First-principles data

## orthorhombic Au$_4$PbSb$_3$ (space group #44)
isotropic Eliashberg theory in PBEsol results
superconducting transition temperature from isotropic Eliashberg theory: 0.9 K

## CuCo2S4 (space group Fd-3m)
isotropic Eliashberg theory in r2SCAN results
superconducting transition temperature from isotropic Eliashberg theory: 2.1 K
experiment: superconducting temperature = 4.2 K (by resistivity, susceptibility and heat capacity, on a polycrystal)

## cubic ScRuSb (space group #216)
isotropic Eliashberg theory in PBEsol results
superconducting transition temperature from isotropic Eliashberg theory: 9.8 K

## trigonal LaAl$_2$Ge$_2$ (space group #164)
isotropic Eliashberg theory in r2SCAN results
superconducting transition temperature from isotropic Eliashberg theory: 0.2 K